Simulation summary

Within HSE06@PBE, a two-dimensional (2D) nanosheet of germanium(II) telluride is found to have a theoretical lowest direct bandgap of 1.204 eV.
Within SevenNet-0 (machine-learned potential), LuTlTe2 (I4/mcm) is found to have a mean atomic volume of 36.2 A^3/atom.
A two-dimensional (2D) nanosheet of Hf3TiSe8 (-0.5% in-plane uniaxial strain perpendicular to the shortest lattice vector) was studied in GLLB-SC, where its harmonic mean of the directional hole effective masses equals 0.192 mₑ.
Within PBE0@PBE, tetragonal barium dioxide ((100)-plane biaxial strain: -1.6%) is found to have a theoretical energy band gap of 4.57 eV.
Mn2AsBr (P3m1) was studied in revPBE, where its net magnetization equals 0.00 μB per atom.
Within PBEsol, titanium(IV) oxide (I41/amd) (lattice fixed to that of HfO2) (remark: without LO-TO splitting) is found to have an ω_max(Γ) of 474 cm⁻¹. As measured, unstrained TiO2 (rutile, P42/mnm) has a highest zone-centre phonon of 826 cm⁻¹ (Raman).
A sheet of WCSe was studied in PBEsol, where its length of lattice vector a equals 3.165 angstrom, its lattice parameter b equals 4.509 angstrom, its average nearest-neighbor distance ⟨dNN⟩ equals 2.014 angstrom, its thickness between the outermost atoms equals 4.025 angstrom, its minimum distance from C to its nearest neighbors equals 1.994 angstrom and its maximum first-shell C–neighbour separation r_max equals 2.092 angstrom.
In6AsSb5 (P3m1) ((0001)-plane biaxial strain: +3%) was studied in r2SCAN, where its E_strained − E_unstrained equals 16.64 meV atom⁻¹ and its average in-plane stress (tensile positive) equals 2.531 GPa.